DFT results

## MgSc2SiN4 [I-42m]
r2SCAN+D3(BJ) results
static dielectric constant: 10.8

## trigonal Nb₃VW₂ [P3m1, no. 156]
PET-MAD-S 1.6 (machine-learned potential) results
ΔH_f: -0.02 eV per atom

## rhombohedral CdZn₂In₂O₆ [R3m, no. 160], +3% biaxial strain in the (11-20) plane, other dimensions held
PBEsol results
frequency of the lowest Γ-point optical mode (negative values denote imaginary frequencies): 45.73 cm-1

## Cs3AuO [Pm-3m]
TASK results
harmonic average of the effective mass of holes over crystal directions: 1.077 m_e

## SnPtSSe3 [P3m1]
RPA@r2SCAN results
ΔH_f: -0.46 eV per atom

## La2GaAl2Ge [P-6m2], +1% biaxial strain in the (0001) plane
HISS+SOC results
volume per atom: 24.2 Å³/atom

## monoclinic FeNi₂Te₄ [C2/m, no. 12], at 10 GPa
r2SCAN+rVV10+SOC results
DOS within ~0.2 eV of E_F: 0.681 states/eV per atom

## MgZnAg2 [Fm-3m]
LAK results
volume per atom: 17.8 Å³/atom
expt.: volume 16.78 Å³/atom (diffraction)

## tetragonal ThSiSe [I4/mmm, no. 139]
MACE-MPA-0 (machine-learned potential) results
volume per atom: 23.4 Å³/atom

## tetragonal Ba₂Al₂O₅ [I4̄2m, no. 121]
r²SCAN results
highest Gamma-point phonon wavenumber of the calculated cell: 858.1 cm-1

## orthorhombic MoPt₂ [Immm, no. 71], -0.8% biaxial strain in the (100) plane
HSE06 results
volume per atom: 14.8 Å³/atom
expt.: unstrained MoPt2 (Immm): volume 14.77 Å³/atom (diffraction)

## hexagonal Y₂O₃ [P3̄m1, no. 164], +2.25% uniaxial strain along [1-100], other dimensions held
PBEsol results
calculated smallest direct gap: 4.376 eV
expt.: unstrained Y2O3 (cubic, Ia-3): band gap 5.6 eV

## orthorhombic ordered ZrAl₀.₅In₀.₅ [Pmmm, no. 47]
HISS results
DOS within ~0.2 eV of E_F: 0.464 states/eV per atom
Fermi-surface average of v_F: 5.780 10⁵ m/s
shear modulus (VRH average): 65.41 GPa
aggregate Young's modulus Y (VRH): 163.7 GPa
Poisson's ratio (Voigt–Reuss–Hill average): 0.252
speed of sound (longitudinal, polycrystalline): 5.474 km/s

## monoclinic ordered TiSi₀.₅Ge₀.₅ [P2/m, no. 10]
r2SCAN+SOC results
calculated electronic band gap: 0.00 eV

## trigonal ordered Sn₁.₂₅Si₀.₇₅Pb [P3m1, no. 156], on the lattice of Sn5Ge4Si3
HSEsol results
calculated electronic band gap: 0.00 eV

## monoclinic RbAlTe₂ [C2/c, no. 15]
SevenNet-l3i5 (machine-learned potential) results
K_0: 9 GPa

## rock-salt ZrN, +1.6% biaxial strain in the (110) plane, other dimensions held
r2SCAN+SOC results
DOS within ~0.2 eV of E_F: 0.334 states/eV per atom
Fermi-surface average of v_F: 10.07 10⁵ m/s
direction-averaged ω_p: 8.623 eV
(ρλ)_avg over directions: 6.923 10⁻¹⁶ Ω m²
expt.: ZrN (Fm-3m): plasma energy 7.35 eV (film, 295 K, Drude-Lorentz fit to published optical spectra)

## SrPtAl2Si [I4mm]
r²SCAN results
volume per atom: 19.6 Å³/atom

## tetragonal Rh₅Al [P4/mmm, no. 123]
PBEsol results
DOS within ~0.2 eV of E_F: 1.080 states/eV per atom
direction-averaged ω_p: 6.161 eV
ħω_p,ab: 6.747 eV
(ρλ)_avg over directions: 6.162 10⁻¹⁶ Ω m²
in-plane ρ_0 × λ (⊥ c): 5.133 10⁻¹⁶ Ω m²
c-axis resistivity scaling figure of merit (ρ_0λ): 10.29 10⁻¹⁶ Ω m²

## rhombohedral CaReF₆ [R3̄m, no. 166], on the lattice of SrReF6
HSE06 results
remark: without LO-TO splitting
top zone-centre optical mode: 607 cm-1

## orthorhombic ordered In₀.₅Ga₀.₅BN₂ [Amm2, no. 38], +2.4% uniaxial strain along [010]
PBEsol results
static dielectric constant: 37.5

## tetragonal Sc₃ZrSn₂ [P4̄m2, no. 115]
PBEsol results
in-plane ρ_0 × λ (⊥ c): 16.98 10⁻¹⁶ Ω m²
c-axis resistivity scaling figure of merit (ρ_0λ): 40.19 10⁻¹⁶ Ω m²
Poisson's ratio (Voigt–Reuss–Hill average): 0.302
speed of sound (longitudinal, polycrystalline): 4.757 km/s
S-wave velocity of the polycrystalline material: 2.531 km/s
θ_D from elastic constants: 296.4 K

## monoclinic LiInZrSe₃ [P2₁/m, no. 11]
r²SCAN results
average distance from the Li site to its 8 nearest neighbors: 2.773 Å

## reidite (ZrSiO₄) [I4₁/a, no. 88], at 10 GPa
r²SCAN results
a: 4.690 Å
unit-cell parameter c: 10.36 Å
mass per unit volume: 5.345 g cm⁻³
average nearest-neighbor distance: 1.718 Å
minimum first-shell coordination distance d_min of Zr: 2.130 Å
largest Zr–ligand distance in the first coordination shell: 2.229 Å
expt.: ZrSiO4 (I41/a) at ambient pressure: a = 4.776, c = 10.62 Å (diffraction); ZrSiO4 (reidite, scheelite type, I41/a) at ambient pressure: density 5.16 g/cm³

## trigonal SrMgAu₂Sn₂ [P3̄m1, no. 164]
PBEsol results
remark: without LO-TO splitting
top zone-centre optical mode: 195 cm-1

## tetragonal HfRh₂Cu [P4/mmm, no. 123]
optPBE-vdW results
remark: without LO-TO splitting
top zone-centre optical mode: 206 cm-1

## rhombohedral RbYSeTe [R3m, no. 160]
rev-vdW-DF2 results
ΔH_f: -1.61 eV per atom

## orthorhombic RuRhPtAl₃ [Amm2, no. 38], +3% biaxial strain in the (001) plane
AM05 results
calculated electronic band gap: 0.00 eV

## Al2PAs [Pmc21]
PET-OMAD-S (machine-learned potential) results
ΔH_f: -0.49 eV per atom

## rhombohedral BaAgZnIn [R3m, no. 160]
LDA results
remark: doubtful: it includes the strain energy of another functional's geometry
ΔH_f: -0.23 eV per atom

## tetragonal Ti₂MoPd [P4/mmm, no. 123]
EAM (force field) results
shear modulus (VRH average): 56.43 GPa
aggregate Young's modulus Y (VRH): 151.2 GPa
second-order elastic constant C11: 209.1 GPa
second-order elastic constant C12: 130.9 GPa
second-order elastic constant C13: 141.6 GPa
second-order elastic constant C33: 177.3 GPa

## tetragonal BaCdIn₃ [I4mm, no. 107]
WC results
ΔH_f: -0.41 eV per atom